Simulation summary

EuPtSn$_2$Si (I4mm) by PBEsol -> formation energy -0.68 eV/atom
InAl$_3$P$_2$Sb$_2$ (Cm) by PET-OMat-S (machine-learned potential) -> shear modulus (Hill average) 32.12 GPa, Young's modulus (Hill average) 81.31 GPa, Poisson's ratio (Hill average) 0.266, Vickers hardness (empirical estimate) 4.850 GPa, longitudinal speed of sound in a polycrystal 5.055 km/s, transverse speed of sound in a polycrystal 2.855 km/s
BiTeF (P3m1) by SevenNet-l3i5+D3(BJ) (machine-learned potential) -> volume 24.6 Å³/atom
V2TaSn (Cmcm), -0.75% biaxial strain in the (001) plane by rev-vdW-DF2 -> density of states within about 0.2 eV of the Fermi level 0.879 states/eV per atom
LiBa2AgAs2 (P-6m2) by HSE06 -> calculated smallest direct gap 1.108 eV, hole mass (harmonic mean over directions) 0.154 m_e
Rb$_2$ScCl$_5$ (P4/mmm) by PBEsol -> elastic constant C33 59.24 GPa, elastic constant C44 1.93 GPa, Poisson's ratio (Hill average) 0.322
CaNi$_3$B (P4mm), at the lattice parameters of CaPt$_3$B by r2SCAN (remark: doubtful: a control may not isolate what it is meant to, or may not be quite as described) -> lowest optical phonon at the zone centre (negative if imaginary) 102.9 cm⁻¹
Ba$_2$CoGa (R3m), uniaxial strain ∥ [11$\bar{2}$0]: -0.5% by r2SCAN (remark: without LO-TO splitting) -> highest zone-center phonon 187 cm-1
Ti$_2$RuAl (Immm) by r2SCAN -> electron-phonon coupling constant λ 0.501, electrons' mean free path at 300 K 3.889 nm
Hf$_2$V$_3$Pt (R$\bar{3}$m), uniaxial strain ∥ [0001]: -0.75% by PET-OMAD-S (machine-learned potential) -> volume 15.8 Å³/atom
TlPF$_6$ (R$\bar{3}$) by PBEsol -> volume 14.9 Å³/atom [experiment: TlPF6 (Pa-3): volume = 15.64 Å³/atom (diffraction)]
InO (I4/mmm), under biaxial strain of +1% in the (001) plane by r²SCANh -> calculated band gap 1.48 eV
ZrV2C (P63/mmc) by SCAN+rVV10 (remark: doubtful: it includes the strain energy of another functional's geometry) -> formation energy -0.28 eV/atom
LaAlWO$_6$ (P312) by mBEEF (remark: doubtful) -> hole mass (harmonic mean over directions) 1.656 m_e
Hf$_3$PbO$_8$ (Immm), under biaxial strain of -1% in the (001) plane by r2SCAN -> static dielectric constant 22.8
KLiS (P6$_3$/mmc) by HSE03 -> calculated band gap 3.56 eV